Simulation summary

| formula | symmetry | system | experimental value | method | calculated bandgap [eV] |
|---|---|---|---|---|---|
| ZrOsAs (10-10) surface | P-62m, No. 189 | thickness t = 5.7 Å | bulk ZrOsAs (C22 (Fe2P type), P-62m): band gap 0 eV (a metal, no gap) | HSE06 | 0.00 |
| Ga2GeBi (110) surface | I-42d, No. 122 | thickness t = 10.6 Å | - | HISS | 0.00 |
| Ag2HfP2 | C2/m, No. 12 | - | - | r2SCAN | 0.00 |
| Ru3RhAl8 | C2/m, No. 12 | - | - | optB86b-vdW | 0.00 |
| B19 TiAu (100) surface | - | thickness t = 18.4 Å | - | PBEsol | 0.00 |
| Rb3KZn2Sn2 | Pm | - | - | v2-sregTM | 0.44 |
| Ca2LaTaO6 | C2/m, No. 12 | - | - | HISS | 5.72 |
| SrAgIn2Sn (100) surface | I4mm, No. 107 | thickness t = 9.2 Å | - | PBEsol | 0.00 |
| Ba2CaF6 (010) surface | Immm, No. 71 | thickness t = 11.9 Å | - | optB88-vdW | 2.93 |
| Ag5Zn2Ga4 (100) surface | C2/m, No. 12 | thickness t = 9.2 Å | - | HSE06 | 0.00 |
| CdHgZnTe3 | P3m1 | - | - | HSE06@PBE | 0.85 |
| WPtNi2 (100) surface | I-4m2, No. 119 | thickness t = 7.3 Å | - | vdW-DF3-opt1 | 0.00 |
| NbPt2 | - | slab model of the (110) surface, thickness ~10 Å, Ta replacing the outermost Nb atoms | - | HSE06 | 0.00 |
| TiVN | P4/nmm, No. 129 | - | - | PBEsol | 0.00 |
| Pd2AgZn6 (10-10) surface | P-62m, No. 189 | thickness t = 19.2 Å | - | HSE06 | 0.00 |
| AgSbTe2 | C2/m | - | AgSbTe2 (alloy, Fm-3m): band gap 0.3 eV (optical reflectance) | PBEsol | 0.00 |